Task: estimate the HSE06 result for CsAg3S2 [C2/m].
Answer: computed Eg 1.31 eV

Q: What does DD-r²SCANH with spin-orbit coupling give for Ba(SeH)2 [P-1]?
A: The computed Eg is 5.10 eV.

Q: What does HSE06 give for BaCuInSe3 [Cmcm]?
A: The computed Eg is 0.81 eV.

Q: What does HSE06 give for CuGa2Si2As5 [P1]?
A: The computed Eg is 0.93 eV.

Task: estimate the HSE06 result for K2Zn(SeO3)2 [R-3m].
Answer: computed Eg 5.99 eV

Q: What does rev-vdW-DF2 give for ScSI [Pmmn]?
A: The computed Eg is 1.56 eV.

Q: What does HSE06 give for LaAcAl2O6 [Fm-3m]?
A: The computed Eg is 5.18 eV.

Q: What does HSE06 give for LiBrO3·H2O [P1]?
A: The computed Eg is 5.26 eV.

Q: What does r²SCAN give for Zn4BAsO4 [I-4]?
A: The computed Eg is 1.18 eV.

Q: What does HSE06 give for BaVO3F [Pnma]?
A: The computed Eg is 4.43 eV.

Q: What does HSE06 give for Bi2WO6 [I-42m]?
A: The computed Eg is 4.00 eV.

Q: What does HSE06 give for NaYMgSb2 [P3m1]?
A: The computed Eg is 0.94 eV.

Task: estimate the HSE06 result for BaB2Se4 [Cccm].
Answer: computed Eg 2.54 eV

Q: What does r²SCAN give for HfTa15O35 [P1]?
A: The computed Eg is 0.00 eV.

Task: estimate the r²SCAN result for VNiP [P-62m].
Answer: computed Eg 0.00 eV

Task: estimate the r²SCAN+rVV10 result for iodine [Cmcm].
Answer: computed Eg 0.00 eV
Experimentally, I (Cmce) has a band gap of 1.3 eV.